Ba4PbSn5O15 (P4/mmm), +2% biaxial strain in the (001) plane
functional: DFT-PBE
a: 4.261 Å
c-axis length: 20.63 Å
mass per unit volume: 7.051 g/cm^3
mean nearest-neighbour distance: 2.268 Å
shortest bond length from Sn to its first coordination sphere: 2.026 Å
first-shell Sn bond distance (max.): 2.130 Å

Ge4SSeTe2, isolated sheet, +2% biaxial strain in its plane
functional: DFT-PBE
calculated direct gap Eg,dir: 0.760 eV

Ta2N (R-3m)
functional: DFT (LDA)
density of states within about 0.2 eV of the Fermi energy: 0.592 states/eV per atom
average Fermi velocity: 4.325 10⁵ m/s

FeSb (P6_3/mmc), no spin
functional: DFT-PBE
volume: 17.1 Å^3/atom

Al3PAs2 (Cmc21)
functional: DFT-r2SCAN
a: 11.87 Å
unit-cell edge length b: 6.855 Å
c-axis length: 6.508 Å
mass per unit volume: 3.282 g/cm^3
mean nearest-neighbour distance: 2.401 Å

IrCoNiSi6 (I4mm)
functional: TPSS
density of states within about 0.2 eV of the Fermi energy: 0.283 states/eV per atom

Ag2In2SeTe3 (C2)
functional: DFT-PBEsol
shortest bond length from Te to its first coordination sphere: 2.733 Å
first-shell Te bond distance (max.): 2.805 Å

MnAuNiIn (F-43m)
functional: vdW-DF
density of states within about 0.2 eV of the Fermi energy: 0.570 states/eV per atom
average Fermi velocity: 5.751 10⁵ m/s
spin polarization near the Fermi level: -31.26 %
maximum local spin moment: 3.695 μB

AlB7As8 (Fmm2)
functional: MACE-MPA-0+D3(BJ) (machine-learned potential)
E_form: 0.51 eV per atom

YFe2B2 (I4/mmm)
functional: LDA (VWN)
density of states within about 0.2 eV of the Fermi energy: 0.839 states/eV per atom
spin polarization near the Fermi level: -40.53 %
maximum local spin moment: 0.508 μB

cubic Sr2NiMoO6
functional: DFT (LDA)
maximum local spin moment: 1.523 μB
observed: Sr2NiMoO6 (I4/m): ordered moment 1.88 μB (for Ni, 20 K, neutron powder diffraction)

Hf3W3Ga2 (R32)
functional: PET-OMat-S (machine-learned potential)
volume: 17.7 Å^3/atom

cubic SbNa3 (Fm-3m)
functional: PBE+D3(BJ)
me*: 0.06 m_0

beta-HgS
functional: PET-OMat-S (machine-learned potential)
B0: 47 GPa
observed: HgS (α (cinnabar), P3121): bulk modulus 19.4 GPa (298 K)

Ga2AlB3As6 (P3m1)
functional: DFT-PBE
remark: doubtful: it includes the strain energy of another functional's geometry
E_form: 0.19 eV per atom

Bi3SbS6, isolated sheet
functional: DFT-PBEsol
remark: doubtful
IP: 6.14 eV

LaScTa2Se8 (Cm)
functional: MACE-MPA-0 (machine-learned potential)
remark: without LO-TO splitting
highest optical phonon frequency at Γ: 273 1/cm

gamma-CuBr (F-43m), +0.8% uniaxial strain along [110]
functional: PET-MAD-S 1.6 (machine-learned potential)
volume: 22.5 Å^3/atom
observed: unstrained CuBr (F-43m): volume 23.09 Å³/atom (diffraction)

MnGaF5 (Cmcm)
functional: PBE+U
maximum local spin moment: 4.690 μB

BiI (Fm-3m)
functional: DFT (LDA)
remark: doubtful: it includes the strain energy of another functional's geometry
energy difference ΔE with respect to the C2/m phase: 495.3 meV atom⁻¹

Be2GaN2Cl (P-6m2)
functional: DFT-PBE
E_form: -0.42 eV per atom

Bi-IV
functional: rVV10
density of states within about 0.2 eV of the Fermi energy: 0.557 states/eV per atom

Zn3Sb2 (Pn-3m)
functional: DFT-PBEsol
volume: 24.3 Å^3/atom

MgAl3B8 (Pmmm), +3.6% biaxial strain in the (001) plane
functional: DFT-PBEsol
density of states within about 0.4 eV of the Fermi energy: 0.125 states/eV per atom
E_strain: 31.04 meV atom⁻¹
average in-plane stress (tensile positive): 14.70 GPa